First-principles data

hexagonal Ba₃Cr₂SnO₉ (space group P6₃mc, hexagonal) by PBE+U → computed k-mesh bandgap (can be wider than the actual bandgap, values under 0.1 eV given as 0) 0.79 eV
tetragonal Rb₃NbTe₄ (space group I4̄2m, tetragonal) by DFT-PBE → computed bandgap energy 1.51 eV
hexagonal CuAl (space group P6̄m2, hexagonal), -1.5% uniaxial strain parallel to [0001] by DFT-PBE → average lateral strain 0.429 %
tetragonal ordered Hf₀.₂₅Zr₀.₇₅O₂ (space group P4̄m2, tetragonal), +2.4% uniaxial strain parallel to [001] by PET-OMat-S (machine-learned potential) → cell volume per atom 11.7 Å3/atom
AuAlAsI (space group R3m) by PBEsol+D3(BJ) → average electron effective mass 0.12 m₀
orthorhombic InAlPSb (space group Pmm2, orthorhombic), lattice parameters set to InGaPSb values by DFT-PBEsol → θ_D from elastic constants 281.6 K
Ge2SSe (space group Pmn21), -1.2% biaxial strain in the (010) plane by rev-vdW-DF2 → longest Se–neighbour distance in the first coordination sphere 2.599 Å, lattice strain Δd/d_0 of the (010) planes 0.449 %
monoclinic Li₄RuIrO₆ (space group C2, monoclinic), (010) plane strained biaxially by +1.6% by TPSS → magnetization M 0.25 μB/atom
LiGaTe2 (space group R3m) by PET-OMat-S (machine-learned potential) → elastic stiffness c44 8.31 GPa, Poisson's ratio (Voigt–Reuss–Hill average) 0.310, aggregate compressional wave velocity V_P 2.915 km s⁻¹, isotropic aggregate V_S 1.530 km s⁻¹, θ_D from elastic constants 162.5 K
ZrSSe, sheet, +2% biaxial strain in its plane by DFT (LDA) → harmonic average of the effective mass of holes over crystal directions 0.190 m₀, E_strained − E_unstrained 8.855 meV atom⁻¹, mean in-plane stress (σ_xx + σ_yy)/2 (negative in compression) 1.745 N/m
trigonal Pb₂ZnSeTe₂ (space group P3m1, trigonal), at p = 3 GPa by DFT (LDA) → a-axis lattice constant 4.160 Å, length of lattice vector c 10.37 Å, calculated density 8.693 g/cc, mean distance to the closest neighbouring atom 2.896 Å
hcp Ir (space group P6₃/mmc, hexagonal), (0001) plane strained biaxially by +1% by DFT (LDA) → DOS within ~0.2 eV of E_F 1.159 states/eV per atom, average in-plane stress (tensile positive) 6.791 GPa
HfSi2N4 (space group Cc) by PBE0@PBE → computed bandgap energy 3.79 eV
WReSSe3 (space group P3m1) by PBE+D3(BJ) → DOS within ~0.2 eV of E_F 0.473 states/eV per atom
orthorhombic Ba₂LaAg₃O₇ (space group Pmmm, orthorhombic) by PET-OMat-S (machine-learned potential) → cell volume per atom 16.4 Å3/atom
CsCl-type CoSi (space group Pm-3m) by DFT (LDA) → magnetization M 0.09 μB/atom
rhombohedral ZnGeAs₂ (space group R3m, rhombohedral) by DFT (LDA) → DOS within ~0.2 eV of E_F 0.154 states/eV per atom, mean magnitude of the group velocity on the Fermi surface 5.075 10⁵ m/s, ΔE relative to I4̄2d 58.24 meV atom⁻¹
rhombohedral Cd₄Zn₃SeTe₆ (space group R3m, rhombohedral) by DFT-PBE → enthalpy of formation -0.46 eV atom⁻¹
CdZn3O4 (space group P3m1) by DFT-PBEsol → calculated density 6.018 g/cc, mean distance to the closest neighbouring atom 1.988 Å, a-axis lattice constant 3.299 Å, length of lattice vector c 10.90 Å, average distance from the Cd site to its 4 nearest neighbors 2.163 Å
hexagonal ordered W₀.₅Mo₀.₅S₂ (space group P6̄m2, hexagonal) by DFT (LDA) → cell volume per atom 16.9 Å3/atom
tetragonal ordered PbS₀.₅Se₀.₅ (space group P4/mmm, tetragonal) by revPBE → cell volume per atom 29.3 Å3/atom
tetragonal LiBaGaP₂ (space group I4̄m2, tetragonal), -1% uniaxial strain parallel to [001] by GLLB-SC → computed bandgap energy 1.22 eV
tetragonal ordered Hf₀.₅Zr₀.₅S₂ (space group P4̄m2, tetragonal) by DFT-r2SCAN → softest optical mode frequency at q = 0 (negative if unstable) -77.74 1/cm
trigonal TiVS₂Te₂ (space group P3m1, trigonal) by DFT (LDA) → magnetization M 0.04 μB/atom
tetragonal HfO₂ by DFT-PBEsol → G_H 77.95 GPa, isotropic Young's modulus in the Voigt–Reuss–Hill (VRH) scheme 207.8 GPa, elastic stiffness c11 402.3 GPa, elastic stiffness c12 244.9 GPa, elastic stiffness c13 70.80 GPa; vs experiment: HfO2 (P21/c): shear modulus = 109.2 GPa (powder, sonic resonance at room temperature); HfO2 (phase not stated): Young's modulus = 220 GPa
orthorhombic NbVN₂ (space group Pmma, orthorhombic), (010) plane strained biaxially by +1.5%, remaining dimensions unchanged by MACE-MPA-0 (machine-learned potential) → E_strained − E_unstrained 8.170 meV atom⁻¹, average in-plane stress (tensile positive) 8.505 GPa
orthorhombic CoFe₂Ni (space group Pmm2, orthorhombic) by DFT-PBE → calculated density 8.383 g/cc, mean distance to the closest neighbouring atom 2.491 Å, a-axis lattice constant 2.491 Å, unit-cell edge length b 3.587 Å, length of lattice vector c 5.084 Å, average distance from the Fe site to its 12 nearest neighbors 2.529 Å
tetragonal Ba₂ZrHfO₆ (space group P4/mmm, tetragonal), at p = 10 GPa by PET-OMAD-S (machine-learned potential) → cell volume per atom 13.7 Å3/atom
orthorhombic InGaAsSb (space group Pmm2, orthorhombic), (001) plane strained biaxially by +2.4% by DFT-PBE → softest optical mode frequency at q = 0 (negative if unstable) 49.96 1/cm
monoclinic CaBrCl (space group P2/m, monoclinic), (001) plane strained biaxially by +2.4% by DFT-PBE → harmonic average of the effective mass of holes over crystal directions 1.349 m₀
rhombohedral ordered Sc₀.₅Ga₀.₅N (space group R3̄m, rhombohedral), (0001) plane strained biaxially by -1% by DFT-PBE → computed bandgap energy 1.44 eV
tetragonal YSc₂GaN₄ (space group P4/mmm, tetragonal) by MACE-MPA-0 (machine-learned potential) → softest optical mode frequency at q = 0 (negative if unstable) -213.7 1/cm